Simulation summary

Q: What does BEEF-vdW give for PdAlO2 [R-3m]?
A: The wavenumber of the lowest-lying optical phonon at the Brillouin zone centre (negative if imaginary) is 164.7 cm⁻¹.

Task: estimate the r2SCAN result for NaKPdH2 [I4mm, #107] (remark: doubtful).
Answer: lattice parameter c 12.57 Å

Q: What does HISS+SOC give for Be2Au [Fd-3m, #227]?
A: The V/N is 10.8 Å^3/atom.

Task: estimate the r2SCAN result for GdScO2 [R-3m, #166].
Answer: net spin moment 1.75 μB/atom

Q: What does SG4 give for ordered Sr1.5Ca0.5SO [P4/mmm, #123]?
A: The average electronic part of the relative permittivity is 4.686, the direction-averaged n(0) is 2.165 and the signed birefringence (nε − nω) is -0.011.

Task: estimate the HSE06 result for LiCa4P3N6 [Im-3m, #229] (constrained to the LiCa4B3N6 lattice).
Answer: calculated VBM–CBM gap 0.00 eV

Task: estimate the PBEsol+SOC result for Mn2CoZn [P4mm, #99] (under 10 GPa).
Answer: density of states within about 0.2 eV of the Fermi energy 0.934 states/eV per atom, largest atomic spin magnetic moment 2.834 μ_B and maximum absolute m_orb over all atomic sites 0.043 μ_B

Q: What does PET-OMAD-S (machine-learned potential) give for Mg2Ge [Pnma]?
A: The Debye temperature ΘD from the average sound velocity is 310.6 K.
Experiment gives Mg2Ge (Fm-3m) a Debye temperature of 363 K.

Task: estimate the PET-OMAD-S (machine-learned potential) result for Ta3Mo5 [P-4m2, #115].
Answer: V/N 16.1 Å^3/atom

Q: What does HSE06 give for CuInSiS4 [I-4] (-0.5% biaxial strain in the (001) plane)?
A: The calculated VBM–CBM gap is 2.80 eV.

Task: estimate the PBEsol result for CaGeF6 [Fm-3m, #225] (under 4 GPa) (remark: without LO-TO splitting).
Answer: top zone-centre optical mode 694 cm⁻¹

Q: What does PBEsol give for ordered Zn0.8Hg0.2Se0.2Te0.8 [I-4, #82]?
A: The enthalpy of formation is -0.39 eV/atom.

Task: estimate the PET-OMat-S (machine-learned potential) result for CsKLi2Te2 [P4mm].
Answer: bulk modulus B0 14 GPa

Task: estimate the MACE-MPA-0 (machine-learned potential) result for ZrPdAg [P4/nmm, #129] (remark: without LO-TO splitting).
Answer: top zone-centre optical mode 205 cm⁻¹

Q: What does r2SCAN give for VCuGa2 [P4/mmm, #123]?
A: The density of states within about 0.2 eV of the Fermi energy is 0.300 states/eV per atom, the Fermi-surface average of vF is 4.748 10⁵ m/s, the ħω_p (directional average) is 4.132 eV, the in-plane Drude plasma frequency is 4.078 eV, the unscreened plasma frequency along c is 4.239 eV and the orientationally averaged ρλ figure of merit is 17.71 10⁻¹⁶ Ω m².

Q: What does rigid-ion Morse (force field) give for 2H-CuAlO2 [P6_3/mmc, #194]?
A: The V/N is 9.8 Å^3/atom.
Experimentally, it has a volume of 9.99 Å³/atom (diffraction).

Q: What does HSE06 give for ordered KTa0.5Nb0.5O3 [R3, #146]?
A: The calculated VBM–CBM gap is 5.74 eV.
When KTa0.5Nb0.5O3 (alloy) is measured, the band gap is 3.6 eV.

Task: estimate the PET-OMAD-S (machine-learned potential) result for TiSi3C4 [P3m1, #156].
Answer: wavenumber of the lowest-lying optical phonon at the Brillouin zone centre (negative if imaginary) 115.8 cm⁻¹, average lattice thermal conductivity at 300 K 139.0 W/(m K), phonon thermal conductivity κph in the plane normal to c at 300 K 176.9 W/(m K), κph ∥ c at 300 K 63.26 W/(m K) and mean κ_lat of the monoisotopic crystal at T = 300 K 156.7 W/(m K)

Task: estimate the LDA result for PdCo2InSb [P3m1, #156].
Answer: V/N 15.5 Å^3/atom

Task: estimate the r2SCAN result for Mg3PtAl3Si2 [P-62m, #189].
Answer: phonon-induced electrical resistivity parallel to the basal plane at 300 K 13.57 μΩ-cm, ρph(300 K) along c 9.281 μΩ-cm, EPC constant λ 0.213 and electronic mean free path at T = 300 K 19.44 nm

Q: What does r2SCAN give for LaInSi2 [P-3m1] (-3% biaxial strain in the (11-20) plane)?
A: The ε⊥ (normal to the (11-20) plane) is 2.897 %.

Task: estimate the rVV10 result for ScGeSe3 [Cmc2_1, #36] (under biaxial strain of -0.5% in the (010) plane).
Answer: density of states within about 0.2 eV of the Fermi energy 0.337 states/eV per atom, strain energy 0.399 meV atom⁻¹ and mean in-plane stress σ∥ (positive = tensile) -0.505 GPa

Task: estimate the TASK result for NaLi3TiS4 [P-43m, #215].
Answer: hole effective mass (harmonic mean over directions) 1.957 m_e

Q: What does HSE06 give for InAl3Ga3P4Sb3 [Cm, #8] ((001) in-plane biaxial strain of +3%, no out-of-plane cell relaxation)?
A: The calculated lowest direct bandgap is 0.899 eV, the strain energy is 20.87 meV atom⁻¹ and the mean in-plane stress σ∥ (positive = tensile) is 4.269 GPa.

Task: estimate the MACE-MPA-0 (machine-learned potential) result for rhombohedral GeTe.
Answer: wavenumber of the lowest-lying optical phonon at the Brillouin zone centre (negative if imaginary) 109.5 cm⁻¹

Q: What does HSE06 give for Cs3Sc2AlSb3H3 [R3, #146] (remark: without LO-TO splitting)?
A: The top zone-centre optical mode is 1618 cm⁻¹.

Task: estimate the r2SCAN result for ordered MgSn0.5Si0.5P2 [I-4, #82].
Answer: calculated VBM–CBM gap 1.97 eV

Task: estimate the LDA result for rhombohedral BiFeO3 [R3c] (+2% biaxial strain in the (10-10) plane).
Answer: net spin moment 0.00 μB/atom
In the lab, BiFeO3 (perovskite) shows a saturation moment per atom of 0.01 μB (in a saturating field, 5 K, weak ferromagnetism of canted antiferromagnet, epitaxial film, SQUID magnetometry).

Task: estimate the DD-RSH-CAM result for rhombohedral perovskite BiAlO3 (shear strain of +2.25% between the [1-100] and [11-20] directions).
Answer: calculated lowest direct bandgap 4.585 eV

Task: estimate the HSE12s result for AuZn3 [P6_3/mmc, #194] (constrained to the PdZn3 lattice).
Answer: calculated VBM–CBM gap 0.00 eV
Experimentally, unstrained AuZn3 (primitive cubic, Pm-3n) has a band gap of 0 eV (a metal, no gap).

Q: What does PBEsol give for FePtNi10 [C2/m, #12] (-1.6% axial strain in the [010] direction)?
A: The wavenumber of the lowest-lying optical phonon at the Brillouin zone centre (negative if imaginary) is 110.3 cm⁻¹.

Q: What does r2SCAN give for Sr2AgAuNi2Si4 [C222, #21]?
A: The density of states within about 0.2 eV of the Fermi energy is 0.521 states/eV per atom.